DFT results

When Hg2Ga2O5 [R3m] is calculated with PBEsol, the computed band gap is 0.00 eV.

We ran HSE06 on LaSc3N4 [P-43m, no. 215] (lattice parameters set to YSc3N4 values) and found that its computed band gap is 3.23 eV.

We ran HSE06 on HfTiVN3 [P3m1] (+0.8% biaxial strain in the (0001) plane) and found that its computed band gap is 0.00 eV.

We ran PBEsol on Al4NPAs2 [P-42m, no. 111] (under biaxial strain of +2% in the (001) plane, other dimensions fixed) and found that its computed band gap is 0.00 eV.

When Rb2CaBrClI2 [Immm, no. 71] is calculated with LDA, the computed band gap is 3.90 eV.

We ran OFR2 on Na2LiRhH6 [P-3m1, no. 164] and found that its computed band gap is 3.07 eV.

We ran HSE06 on ordered SnPbSTe0.5Se0.5 [Pm, no. 6] (uniaxially strained by -1.2% along [100]) and found that its computed band gap is 1.04 eV.

When CaZnPN [P4/nmm] is calculated with r2SCAN, the computed band gap is 0.00 eV.

When FrBiBr6 [R-3] (+2.25% biaxial strain in the (11-20) plane) is calculated with HSE06, the computed band gap is 1.21 eV.

When Mg2AgInSe4 [I-42m, no. 121] ((100) in-plane biaxial strain of +1.5%) is calculated with HSE06, the computed band gap is 2.08 eV.

We ran DD-r²SCANH on MgCN2 [R-3m] (-0.5% uniaxial strain along [0001]) and found that its computed band gap is 6.61 eV.

We ran HSE06 on NaLiZrSe3 [C2/m, no. 12] ((001) in-plane biaxial strain of +0.8%) and found that its computed band gap is 1.95 eV.

When 33R-silicon carbide ((0001) in-plane biaxial strain of -1.5%) is calculated with DD-RSH-CAM (remark: doubtful: the result may have an error that comes from the set-up or the analysis), the computed band gap is 4.13 eV. Experiment gives unstrained SiC (33R, R3m) a band gap of 3.0 eV.

When Ag2ZnSnS2Se2 [Fmm2] is calculated with HSE12, the computed band gap is 1.22 eV.

When lanthanum indate [R-3c, no. 167] is calculated with PBEsol, the computed band gap is 2.95 eV.

When NbRuO4 [Cmmm] is calculated with r2SCAN (remark: doubtful: a missing or small moment may come from starting with too little spin, or none), the computed band gap is 0.00 eV.

When Ag2HgSnS2TeSe [P1] is calculated with HSE06, the computed band gap is 0.60 eV.

We ran HSE06+D3(BJ) on ordered Hf0.5Ti0.5SeTe [P2/m, no. 10] (uniaxially strained by -1% along [010]) and found that its computed band gap is 0.00 eV.

We ran HSE06 on ordered AlAs0.5Sb0.5 [P3m1, no. 156] (under biaxial strain of +1% in the (0001) plane, other dimensions fixed) and found that its computed band gap is 0.88 eV.

When Be3ZnTe4 [P-43m, no. 215] is calculated with r²SCAN+D3(BJ)-ATM, the computed band gap is 2.24 eV.

When K2PbSnCl6 [R3, no. 146] is calculated with HISS, the computed band gap is 3.98 eV.

When SrCaAgP [F-43m, no. 216] is calculated with GW (G₀W₀@r²SCAN), the computed band gap is 0.38 eV.

We ran HSE12s on Mo6RhAl [Pm-3, no. 200] and found that its computed band gap is 0.00 eV.

We ran evGW0@PBEsol on AgCa2GaSe4 [I-42m, no. 121] and found that its computed band gap is 2.62 eV.

When HfSe2 [P21/c] is calculated with HSE06, the computed band gap is 1.23 eV. When HfSe2 (P-3m1) is measured, the band gap is 1.24 eV (300 K, transmittance and thermoreflectance).

We ran r2SCAN on H2As2ZrO6 [P-3m1, no. 164] (lattice parameters set to H2P2ZrO6 values) and found that its computed band gap is 5.18 eV.

We ran PBEsol on PtCd3 [C2/m, no. 12] and found that its computed band gap is 0.00 eV.

When Be2CuInS4 [I-42m, no. 121] is calculated with WC, the computed band gap is 1.57 eV.

We ran vdW-DF3-opt2 on CaAg2GaS4 [I-42m, no. 121] (lattice parameters set to SrAg2GaS4 values) and found that its computed band gap is 0.00 eV.

We ran HSE12s on ordered Mg0.25Zn0.75ZrRh [I4mm, no. 107] (uniaxially strained by -1.6% along [001]) and found that its computed band gap is 0.00 eV.

When Pb3Mg2S3Se2 [R3m] is calculated with HSE06, the computed band gap is 1.03 eV.

When ZrNiSi2 [P4/nmm, no. 129] (lattice parameters set to TiNiSi2 values) is calculated with r²SCAN-L, the computed band gap is 0.00 eV.